Computed values

According to r2SCAN+D3(BJ), EuZnSn (Immm, orthorhombic) has a computed band gap of 0.00 eV. According to r2SCAN+D3(BJ), an ultrathin sheet of Sb2SeTe2 (remark: doubtful) has an electron affinity of 4.05 eV. At the MACE-MPA-0 (machine-learned potential) level, Ti2GeSi3 (C222, orthorhombic) shows a volume of 14.5 Å³ per atom. At the DFT-PBEsol level, Fe2Co3Ga (P4/mmm, tetragonal) ((100) in-plane biaxial strain of +3%, no out-of-plane cell relaxation) (remark: doubtful) shows an energy relative to the unstrained cell of 24.97 meV/atom. According to DFT-PBEsol, InAl2PAs2 (I-4m2) (at 2 GPa) has a hole mass (harmonic mean over directions) of 0.214 m_e. According to WC, PtNiGe2 (Pmc21) (-1.6% biaxial strain in the (001) plane) has a density of states within about 0.2 eV of the Fermi level of 0.289 states/eV per atom. At the r2SCAN+D3(BJ) level, TiF2Cl2 (Cmmm, orthorhombic) ((010) in-plane biaxial strain of +1%, no out-of-plane cell relaxation) (remark: doubtful) shows a hole mass (harmonic mean over directions) of 1.551 m_e. According to DFT-r2SCAN, 3C-SiC (F-43m) (+1% uniaxial strain along [001]) has an energy relative to the unstrained cell of 1.114 meV/atom and a uniaxial stress, positive in tension of 3.545 GPa. At the DFT-r2SCAN level, tetragonal CaTiO3 perovskite (under uniaxial strain of -1% in the [110] direction) shows a computed band gap of 2.77 eV. Measurements on CaTiO3 (Pnma) find a band gap of 3.4 eV (n-type). According to DFT-r2SCAN, theta-Ni2Si (remark: doubtful: it includes the strain energy of another functional's geometry) has a formation energy of -0.49 eV per atom. As measured, Ni2Si (Pnma) has a formation enthalpy of -144 kJ/mol, or -0.497 eV/atom (298 K). At the HSE06@PBE level, Hf2ZrS6 (R-3, rhombohedral) (ε_biax = +2% in the (0001) plane) shows a computed smallest direct gap of 2.605 eV. At the HSE06@PBE level, Ga2AlAs3 (P3m1) (+1.2% biaxial strain in the (0001) plane) shows a computed band gap of 1.25 eV. According to PBE+D3, Na5PH2 (P4/mmm, tetragonal) has a volume of 22.0 Å³ per atom. At the SevenNet-0 (machine-learned potential) level, LuGaO3 (Cm, monoclinic) (remark: without LO-TO splitting) shows a highest zone-center phonon frequency of 766 cm⁻¹. According to DFT-PBEsol, Sr2AlFeO6 (P4/mmm, tetragonal) has a density of states within about 0.2 eV of the Fermi level of 0.260 states/eV per atom, a spin polarisation near the Fermi level of -22.13 % and a largest spin moment on one atom of 2.272 μB. At the MACE-MPA-0 (machine-learned potential) level, a sheet of CoCl2 (+2.4% biaxial strain in its plane) shows a lowest optical phonon at the zone centre (negative if imaginary) of 134.9 cm⁻¹. According to DFT-r2SCAN, RbLaS2 (R-3m, rhombohedral) (ε_biax = +1.2% in the (10-10) plane) has a static dielectric constant of 12.2. According to DFT-PBEsol, an ultrathin sheet of Sc2Te3 (uniaxially strained by +2% along a shortest lattice vector) has a computed band gap of 0.39 eV. According to DFT (LDA), BaO (P4/nmm, tetragonal) has a computed band gap of 3.40 eV. Measurements on BaO (rocksalt, Fm-3m) find a band gap of 4.0 eV. At the GFN1-xTB (tight binding) level, SnSi3 (P3m1, trigonal) (under 3 GPa pressure) shows a volume of 23.3 Å³ per atom. According to DFT (LDA), NiPd (P-3m1) (-2.25% uniaxial strain along [1-100]) has a net magnetic moment of 0.49 μB per atom. At the LDA+SOC level, LiAgS (P4/nmm) (remark: doubtful) shows a hole mass (harmonic mean over directions) of 0.926 m_e. At the DFT-PBE level, In2GaAl3N6 (Cm, monoclinic) shows a hole mass (harmonic mean over directions) of 0.590 m_e. At the DFT-PBEsol level, FeCo2NiB2 (Fmm2, orthorhombic) shows a longest distance from B to its first shell of neighbours of 2.129 Å. According to DFT-PBE, CuPdSn (I4/mmm) has a density of 9.295 g/cm³, a mean distance to the nearest neighbour of 2.684 Å, a lattice constant a of 3.878 Å, a lattice constant c of 13.72 Å and a mean distance from the Pd site to its 9 nearest neighbours of 2.720 Å. According to DFT-PBEsol, Ce2GaSb4As (Cmmm, orthorhombic) has a volume of 23.6 Å³ per atom. At the PBE0@PBE level, MgSb2O6 (P42/mnm, tetragonal) shows a computed smallest direct gap of 3.475 eV. As measured, it has a band gap of 4.05 eV (powder, UV-vis diffuse reflectance). According to DFT-PBE, ZrTa3Si4 (Pmm2, orthorhombic) has a formation energy of -0.30 eV per atom. At the PET-OMat-S (machine-learned potential) level, ZrVC2 (P4/mmm) shows a formation energy of -0.50 eV per atom. At the MACE-MPA-0 (machine-learned potential) level, Y3AlN4 (R-3m, rhombohedral) shows a volume of 13.2 Å³ per atom. According to PET-OMAD-S (machine-learned potential), InGa3Al2P6 (P3m1, trigonal) (remark: without LO-TO splitting) has a highest zone-center phonon frequency of 444 cm⁻¹. According to DFT-HSE06, ScBi2FeO6 (R3, rhombohedral) (remark: not the ground state) has a computed band gap of 3.49 eV.